According to AM05, RuIrCo [P3m1, No. 156] (+2% strain along [11$\bar{2}$0], no Poisson relaxation) has an electronic DOS in a window of about ±0.4 eV centered on the Fermi energy of 1.239 states/eV per atom and a largest local magnetic moment (spin contribution) of 1.378 μB. According to DFT (LDA), HfTaNbC$_3$ [P3m1, No. 156] has a ΔH$_f$ of -0.81 eV atom⁻¹. According to DFT-PBE, Mn$_2$FePtNi$_4$ [Pmm2, No. 25] has an electronic DOS in a window of about ±0.2 eV centered on the Fermi energy of 1.114 states/eV per atom, an electron spin polarization in an energy window around E$_F$ of 20.49 % and a largest local magnetic moment (spin contribution) of 3.185 μB. According to DFT (LDA), Cs2Nb2I3Br3 [Amm2] has an electron effective mass of 1.52 mₑ. According to SevenNet-0 (machine-learned potential), KSnI$_2$Br [P4/mmm, No. 123] has a ΔH$_f$ of -1.08 eV atom⁻¹. According to DFT-PBE, a sheet of GeBi2Te4 (+2% uniaxial strain along a shortest lattice vector) has a ΔE vs. the undeformed cell of 1.923 meV/atom and a 2D uniaxial stress σ (positive in tension) of 1.413 N/m. At the DFT-PBEsol level, RuCoSi$_4$ [R$\bar{3}$m, No. 166] shows a cell length a of 3.741 Å, a lattice parameter c of 20.22 Å, a calculated density of 5.536 g cm⁻³ and an average distance from each atom to its closest neighbor of 2.303 Å. At the PBE+D3(BJ) level, cuprite (Cu$_2$O) (+0.75% strain applied along the [001] axis) (remark: without LO-TO splitting) shows a highest-frequency Γ mode without LO–TO splitting of 646 1/cm. In experiments on unstrained Cu2O (cuprite, Pn-3m), the highest zone-centre phonon is 605 cm⁻¹ (single crystal, infrared reflectance with Kramers-Kronig transformation). According to DFT-PBE, SrCaF4 [P4/mmm] has a cell length a of 4.018 Å, a lattice parameter c of 5.717 Å, a calculated density of 3.664 g cm⁻³ and an average distance from each atom to its closest neighbor of 2.440 Å. According to rev-vdW-DF2, a 2D slab of NbS$_2$ (lattice parameters set to MoS$_2$ values) has a calculated E$_{gap}$ of 0.00 eV. At the DFT-PBEsol level, alpha-LiAlO2 [R-3m] shows an arithmetic mean of the Voigt and Reuss shear moduli of 110.1 GPa, an isotropic Young's modulus in the Voigt–Reuss–Hill (VRH) scheme of 262.3 GPa, an elastic modulus C$_{11}$ of 403.5 GPa, an elastic modulus C$_{12}$ of 81.18 GPa and an elastic modulus C$_{13}$ of 27.75 GPa. At the PET-OMAD-S+D3(BJ) (machine-learned potential) level, In$_2$GaAl$_2$N$_5$ [R3m, No. 160] shows a K$_0$ of 169 GPa. According to DFT-PBE, Cs6OCl4 [R-3c] (-2% biaxial strain in the (0001) plane) has a ΔE vs. the undeformed cell of 2.490 meV/atom and an average in-plane stress (tensile positive) of -0.459 GPa. At the DFT-PBE level, CaZrPd$_6$Si$_4$ [P6/mmm, No. 191] (remark: doubtful) shows an electronic DOS in a window of about ±0.4 eV centered on the Fermi energy of 0.810 states/eV per atom. According to revPBE, MnPtSb [F-43m] has a net magnetization of 1.37 μ_B/atom. In experiments on MnPtSb (F-43m), the saturation moment per atom is 1.33 μB (C1_b half-Heusler). At the rSCAN level, RhCo [P3m1, No. 156] (ε$_{biax}$ = +2.4% in the (0001) plane) shows a net magnetization of 1.32 μ_B/atom.